Calculated properties

At the DFT (PBEsol) level, Ge2Zr (P6_222) shows a volume per atom of 18 Å³ per atom. Experiment gives Ge2Zr (Cmcm) a volume of 17.78 Å³/atom (diffraction).
At the evGW0@r2SCAN level, BaBiNaO6Ti (F-43m) (-1% biaxial strain in the (001) plane) shows a computed electronic band gap of 2.9 eV.
At the HSE06 hybrid DFT level, MoNbSe6W (Cm) (remark: doubtful: it includes the strain energy of another functional's geometry) shows a formation energy per atom of -0.8 eV atom⁻¹.
At the vdW-DF-C09 level, CNb2Ta (Cmmm) shows a density of electronic states g(E) within roughly 0.2 eV on either side of the Fermi level of 0.544 states/eV per atom and an average Fermi velocity of 3.977 10⁵ m/s.